Simulation summary

At the PET-OMat-S (machine-learned potential) level, CsRb2InCl4 (space group P2/m, No. 10) shows a volume per atom of 38.3 A^3/atom.

At the HSE06 level, MgCd2Zn4O7 (space group Cm, No. 8) (+1% equibiaxial strain in (001)) shows a lowest q = 0 optical phonon frequency ν_opt (minus sign if imaginary) of 55.19 cm^-1.

At the PBEsol level, Sc2AlN3 (space group C2/c, No. 15) shows a lowest q = 0 optical phonon frequency ν_opt (minus sign if imaginary) of 127.5 cm^-1.

According to PBEsol, KNa2TlBrCl3 (space group Pm, No. 6) has a harmonic average of the effective mass of holes over crystal directions of 1.287 m_0, a Voigt–Reuss–Hill shear modulus of 10.43 GPa, a polycrystalline Young's modulus (Hill) of 26.97 GPa, a highest Γ-point phonon frequency of the simulation cell of 171.4 cm^-1, an enthalpy of mixing ΔH_mix from the P2/m end members KNa2TlCl4 and KNa2TlBr4 of 2.651 meV per atom and a Poisson's ratio νH in the Hill approximation of 0.293.

According to MACE-MPA-0 (machine-learned potential), ZrCo2P2 (space group P-3m1, No. 164) (remark: without LO-TO splitting) has a top zone-centre optical mode of 374 cm^-1.

According to r2SCAN+D3(BJ), Ga2SeS (space group P3m1) has a volume per atom of 23.0 A^3/atom.

At the r2SCAN level, GeSi5C6 (space group R3, No. 146) shows a density ρ of 3.726 g/cc, a mean nearest-neighbour (NN) spacing of 1.889 Å, a unit-cell parameter a of 5.368 Å, a lattice parameter c of 15.28 Å and a mean distance d_avg of the 4 nearest atoms from the Ge site of 1.962 Å.

According to HSE06, CuIn2 (space group Fm-3m) has a formation enthalpy of -0.06 eV per atom.

At the r2SCAN level, Ba2SrAs2 (space group P-3m1, No. 164) shows a density ρ of 4.646 g/cc, a mean nearest-neighbour (NN) spacing of 3.277 Å, a unit-cell parameter a of 5.459 Å, a lattice parameter c of 7.092 Å and a mean distance d_avg of the 8 nearest atoms from the As site of 3.400 Å.

As measured, Mo (body-centred cubic, Im-3m) has a bulk modulus of 272 GPa (XRD in diamond-anvil cell). At the r2SCAN level, Mo (space group Pm-3n) shows an incompressibility of 268 GPa.

At the PET-OMat-S (machine-learned potential) level, AlWCN (space group P3m1) (remark: without LO-TO splitting) shows a top zone-centre optical mode of 724 cm^-1.

According to PET-OMat-S (machine-learned potential), ZrTa3B4 (space group Pmm2, No. 25) (remark: without LO-TO splitting) has a top zone-centre optical mode of 653 cm^-1.

At the BEEF-vdW level, Rb2Ga2SiGe (space group P-6m2) (+3% biaxial strain in the (0001) plane, other dimensions held) (remark: without LO-TO splitting) shows a top zone-centre optical mode of 266 cm^-1.

At the PBEsol level, Ti3Mo3IrCu (space group R3, No. 146) shows a resistivity ρ at 300 K of 88.0 μΩ·cm.

At the PBEsol level, Nb4SiCN2 (space group Pmm2, No. 25) shows a density ρ of 7.426 g/cc, a mean nearest-neighbour (NN) spacing of 2.267 Å, a unit-cell parameter a of 2.960 Å, a lattice parameter b of 6.118 Å, a lattice parameter c of 5.430 Å and a mean distance d_avg of the 6 nearest atoms from the Nb site of 2.336 Å.

Experimentally, unstrained PbO2 (P42/mnm) has a highest zone-centre phonon of 653 cm⁻¹ (Raman). At the PBEsol level, α-PbO2 (+2.4% shear, axes [001] and [100]) (remark: without LO-TO splitting) shows a top zone-centre optical mode of 598 cm^-1.

According to PBEsol, ordered Cd0.4Zn0.6S0.8Te0.2 (space group R3m, No. 160) has a lowest q = 0 optical phonon frequency ν_opt (minus sign if imaginary) of 19.11 cm^-1.

According to PBEsol, RbScIn2I6 (space group R3, No. 146) (constrained to the RbYIn2I6 lattice) has a static dielectric constant of 12.4.

According to HSE06, Heusler VNi2Ga (remark: without LO-TO splitting) has a top zone-centre optical mode of 234 cm^-1.

According to RPA@r2SCAN, MgScCuPt (space group P4mm, No. 99) has a formation enthalpy of -0.63 eV per atom.

According to HISS, In2Ga2BAs5 (space group I-4m2, No. 119) has a calculated bandgap energy of 1.00 eV.

According to PET-MAD-S 1.6 (machine-learned potential), Ba2Zn2Al (space group Immm, No. 71) (constrained to the Sr2Zn2Al lattice) (remark: without LO-TO splitting) has a top zone-centre optical mode of 300 cm^-1.

At the LDA level, Zr2CN (space group P4mm, No. 99) shows a calculated bandgap energy of 0.00 eV.

At the SevenNet-0+D3(BJ) (machine-learned potential) level, KMgPCl6 (space group P312, No. 149) (+1.2% equibiaxial strain in (10-10)) shows a strain energy per atom of -45.17 meV per atom and a mean in-plane stress (negative in compression) of -0.134 GPa.

According to PBEsol, La3Au (space group P4/mmm) has an elastic stiffness coefficient c13 of 29.92 GPa, an elastic stiffness coefficient c33 of 40.55 GPa, an elastic stiffness coefficient c44 of 28.73 GPa, a direction-averaged ωp of 4.534 eV, an ab-plane unscreened plasma frequency of 4.819 eV and an intraband plasma energy for polarisation parallel to the c axis of 3.901 eV.

At the PET-OMAD-S (machine-learned potential) level, NiPd2Sn (space group P4/mmm, No. 123) shows an isotropic aggregate VS of 2.446 km/s and a Debye characteristic temperature from elastic data of 333.5 K.

At the r2SCAN level, Ga2SSe2 (space group I41md) shows a density ρ of 3.957 g/cc, a mean nearest-neighbour (NN) spacing of 2.306 Å, a unit-cell parameter a of 7.006 Å, a lattice parameter c of 11.27 Å and an avg. distance from Ga to its 4 NNs of 2.398 Å.

At the r2SCAN+rVV10 level, MgInAlO4 (space group R3m, No. 160) shows a CBM effective mass of 0.33 m_0.

According to r2SCAN, ZrAgAl (space group P-6m2, No. 187) (+1.5% strain applied along the [0001] axis) has a lowest q = 0 optical phonon frequency ν_opt (minus sign if imaginary) of 107.7 cm^-1.

Experiment gives Nb3Ga (Pm-3n) a volume of 17.21 Å³/atom (diffraction). At the HSE06 level, Nb3Ga (space group Pmmn) shows a volume per atom of 17.2 A^3/atom.

At the r2SCAN level, ordered Mg0.25Zn0.75Se (space group P-4m2, No. 115) (constrained to the MgZn3S4 lattice) shows a mean nearest-neighbour (NN) spacing of 2.354 Å and a mean distance d_avg of the 4 nearest atoms from the Se site of 2.363 Å.

At the optPBE-vdW level, ordered Ta0.5Nb0.5S (space group P-31m, No. 162) shows a formation enthalpy of -0.91 eV per atom.